{"formula": "monoclinic Mo₃S₄SeTe", "sg": "Cm", "xc": "DFT-LDA", "theoretical VBM–CBM gap [eV]": 0.77}
{"formula": "Heusler ScCu₂In", "sg": "Fm3̄m", "xc": "LDA+U", "remark": "without LO-TO splitting", "highest optical phonon frequency at Γ [cm⁻¹]": 243}
{"formula": "MoVS3Te", "sg": "P3m1", "xc": "HSE06+D3(BJ)", "remark": "doubtful", "theoretical VBM–CBM gap [eV]": 0.31}
{"formula": "tetragonal zirconium niobium nitride ZrNb₃N₄", "sg": "I4/mmm", "xc": "DFT-LDA", "remark": "doubtful: it includes the strain energy of another functional's geometry", "E_f [eV atom⁻¹]": -1.59}
{"formula": "monoclinic strontium tin lead silicide Sr₂SnPbSi", "sg": "Pm", "case": "+1.2% biaxial strain in the (010) plane", "xc": "DFT (r2SCAN)", "lattice parameter a [Å]": 4.224, "b [Å]": 4.732, "unit cell dimension c [Å]": 8.249, "mass density [g/cm^3]": 5.509, "avg. NN distance rNN [Å]": 2.983, "shortest Pb–neighbor distance in the first coordination shell [Å]": 2.717}
{"formula": "InAl2N3", "sg": "P3m1", "xc": "SCAN0", "theoretical min. direct gap [eV]": 3.228}
{"formula": "tetragonal titanium tungsten vanadium germanide TiWV₂Ge₂", "sg": "P4mm", "xc": "PET-MAD-S 1.6 (machine-learned potential)", "atomic volume [Å3/atom]": 14.6}
{"formula": "orthorhombic ordered In₀.₇₅Al₀.₂₅", "sg": "Cmmm", "xc": "DFT (r2SCAN)", "remark": "without LO-TO splitting", "highest optical phonon frequency at Γ [cm⁻¹]": 155}
{"formula": "tetragonal CsNaLiTaS₄", "sg": "I4̄", "case": "at 3 GPa", "xc": "DFT (PBEsol)", "static k value": 7.8}
{"formula": "trigonal Sn₂SSe₂Te", "sg": "P3m1", "xc": "rVV10", "atomic volume [Å3/atom]": 27.4}
{"formula": "orthorhombic Ga₂Al₄N₃As₃", "sg": "Pmm2", "xc": "DFT (PBEsol)", "atomic volume [Å3/atom]": 15.6}
{"formula": "cubic cesium sodium gallium fluoride Cs₂NaGaF₆", "sg": "Fm3̄m", "xc": "SevenNet-0 (machine-learned potential)", "remark": "without LO-TO splitting", "highest optical phonon frequency at Γ [cm⁻¹]": 455}
{"formula": "B19 TiPd", "sg": "Pmma", "case": "-1.2% biaxial strain in the (100) plane", "xc": "hybrid DFT (HSE06)", "theoretical VBM–CBM gap [eV]": 0.00}
{"formula": "Sr2InTaO6", "sg": "C2/m", "xc": "DFT (PBEsol)", "θD from the mean sound velocity [K]": 437.2}
{"formula": "triclinic Ag₂Hg₂P₂Se₇S", "sg": "P1", "xc": "DFT (PBEsol)", "E_f [eV atom⁻¹]": -0.14}
{"formula": "monoclinic Ga₂SeS₄", "sg": "C2/m", "xc": "DFT-LDA", "theoretical VBM–CBM gap [eV]": 1.18}
{"formula": "orthorhombic intermetallic WCoPt", "sg": "Imm2", "xc": "hybrid DFT (HSE06)", "DOS near EF (about ±0.2 eV) [states/eV per atom]": 0.453, "mean carrier speed at the Fermi energy [10⁵ m/s]": 6.602}
{"formula": "rhombohedral titanium molybdenum sulfide TiMoS₄", "sg": "R3m", "xc": "GFN1-xTB (tight binding)", "remark": "doubtful: it relaxed to a cell whose proportions differ from the given one's by over 8%", "isotropic shear modulus μ (Hill approximation) [GPa]": 20.26, "Hill-averaged Young's modulus [GPa]": 54.03, "elastic constant C11 [GPa]": 141.5, "elastic constant C12 [GPa]": 50.52, "elastic constant C13 [GPa]": 15.72}
{"formula": "tetragonal barium lanthanum niobium oxide BaLaNb₂O₆", "sg": "P4/mmm", "xc": "MACE-MPA-0 (machine-learned potential)", "compression modulus [GPa]": 183}
{"formula": "tetragonal ordered Ta₀.₅Nb₀.₅C", "sg": "I4₁/amd", "xc": "DFT (PBEsol)", "elastic constant C33 [GPa]": 758.5, "elastic constant C44 [GPa]": 183.5, "Voigt-Reuss-Hill Poisson ratio ν_VRH": 0.219, "polycrystalline longitudinal sound velocity [km/s]": 7.543, "vt (polycrystal) [km/s]": 4.526, "θD from the mean sound velocity [K]": 670.6}
{"formula": "rhombohedral TiZrCN", "sg": "R3m", "case": "on the lattice of HfZrCN", "xc": "DFT (r2SCAN)", "avg. NN distance rNN [Å]": 2.284, "mean distance between the titanium site and the 6 closest atoms [Å]": 2.273}
{"formula": "Pb3ZnS3Te", "sg": "Pm", "xc": "hybrid DFT (HSE06)", "theoretical min. direct gap [eV]": 1.900, "harmonic mean of the directional hole effective masses [m0]": 0.928}
{"formula": "SrPtGe3", "sg": "I4mm", "case": "+1.2% uniaxial strain along [001]", "xc": "PET-MAD-S 1.6 (machine-learned potential)", "atomic volume [Å3/atom]": 20.8}
{"formula": "orthorhombic calcium copper oxide Ca₂CuO₃", "sg": "Immm", "expt.": "a = 3.259, b = 3.779, c = 12.239 Å (diffraction, on the paper's own axes), density 4.28 g/cm³ (single crystal, directly measured density)", "xc": "DFT (r2SCAN)", "lattice parameter a [Å]": 3.248, "b [Å]": 3.785, "unit cell dimension c [Å]": 12.10, "mass density [g/cm^3]": 4.281, "avg. NN distance rNN [Å]": 2.046, "mean separation ⟨d⟩ between copper and its 4 closest neighbors [Å]": 1.915}